DFT results

Q: What does PBEsol give for MgMnZnN3 [Cc] (+2.4% biaxial strain in the (100) plane)?
A: The electronic density of states near the Fermi level (within about 0.4 eV) is 0.253 states/eV per atom, the spin polarisation near the Fermi level is 21.93 % and the largest single-site spin moment (m_max) is 1.746 μ_B.

Q: What does WC give for NiAl3 [R-3m, No. 166]?
A: The electronic density of states near the Fermi level (within about 0.2 eV) is 0.318 states/eV per atom and the average electron speed at the Fermi level is 6.612 10⁵ m/s.

Task: estimate the vdW-DF result for BVO4 [I-4, No. 82] (+1.6% [110] uniaxial strain).
Answer: calculated E_g 2.79 eV

Q: What does BLYP give for AlPO4 [P-421m, No. 113]?
A: The calculated E_g is 3.72 eV.
In the lab, AlPO4 (phase not stated) shows an optical gap of 8.1 eV.

Q: What does PET-OMat-S (machine-learned potential) give for K4PtPd [R-3m]?
A: The E_f is 0.04 eV/atom.

Task: estimate the r2SCAN result for Sn3CO8 [C2, No. 5].
Answer: CBM effective mass 0.34 m_0

Task: estimate the PET-OMat-S (machine-learned potential) result for HgCd2Te3 [P3m1] (remark: without LO-TO splitting).
Answer: maximum zone-center phonon frequency (no LO-TO splitting) 140 cm^-1

Task: estimate the PBE result for Ni2In3 [P-3m1, No. 164] (at 6 GPa).
Answer: calculated E_g 0.00 eV

Task: estimate the PBEsol result for Ga2InSb3 [P3m1, No. 156].
Answer: min. optical phonon freq. at Γ (imag. as negative) 32.83 cm^-1

Task: estimate the rigid-ion Morse (force field) result for Ba2ZrTiO6 [Amm2] (+2% biaxial strain in the (100) plane, other dimensions held) (remark: without LO-TO splitting).
Answer: maximum zone-center phonon frequency (no LO-TO splitting) 762 cm^-1

Q: What does rev-vdW-DF2 give for Ge7SiC8 [P3m1] (+1.6% biaxial strain in the (0001) plane)?
A: The electronic density of states near the Fermi level (within about 0.4 eV) is 0.173 states/eV per atom, the strain-induced change in total energy is 6.484 meV per atom and the average in-plane stress (σ_xx + σ_yy)/2 (tensile > 0) is 4.938 GPa.

Task: estimate the PBEsol result for NbAs [I41md, No. 109].
Answer: shear modulus (VRH average) 95.37 GPa, VRH-averaged elastic modulus E 242.6 GPa, elastic modulus C11 290.8 GPa, elastic modulus C12 154.8 GPa, elastic modulus C13 122.1 GPa and elastic modulus C33 235.3 GPa

Q: What does revPBE give for 2H-Si (-2.25% biaxial (0001) strain at constant perpendicular cell length)?
A: The min. optical phonon freq. at Γ (imag. as negative) is 103.2 cm^-1.

Q: What does LDA give for rock-salt YN [Fm-3m, No. 225] (remark: doubtful: the gap is so narrow that the bands may be crossed or inverted)?
A: The calculated direct band gap is 0.372 eV.
Experiment gives it a smallest direct gap of 1.45 eV (powder, optical absorption edge).

Q: What does PBEsol give for Sn2ZrTiO6 [Fm-3m, No. 225]?
A: The E_f is -2.35 eV/atom.

Q: What does LDA give for SnGe2 [P-3m1, No. 164] (remark: doubtful)?
A: The electronic density of states near the Fermi level (within about 0.2 eV) is 0.036 states/eV per atom.